monoclinic Be$_2$BrF$_3$ (C2, monoclinic); r2SCAN; atomic volume 16.0 A^3/atom
monoclinic SnCsF$_5$ (Cm, monoclinic); r2SCAN; atomic volume 16.5 A^3/atom
Li3NbO4 (I-43m); r2SCAN; atomic volume 9.2 A^3/atom; vs experiment: volume = 9.30 Å³/atom (295 K, diffraction)
orthorhombic Cu$_2$ThP$_2$ (Pnma, orthorhombic); r2SCAN; atomic volume 17.1 A^3/atom; vs experiment: Cu2ThP2 (P-3m1): volume = 18.18 Å³/atom (diffraction)
YCl3 (P63/m); r2SCAN; atomic volume 24.3 A^3/atom; vs experiment: YCl3 (C2/m): volume = 31.05 Å³/atom (diffraction)
cubic InY$_3$Br$_3$ (Pm$\bar{3}$m, cubic); r2SCAN+rVV10; atomic volume 29.3 A^3/atom
K3BaMgSn (P3m1); r2SCAN; atomic volume 58.4 A^3/atom
monoclinic TiAs$_2$O$_7$ (C2/c, monoclinic); r2SCAN; atomic volume 12.6 A^3/atom; vs experiment: volume = 12.46 Å³/atom (298 K, diffraction)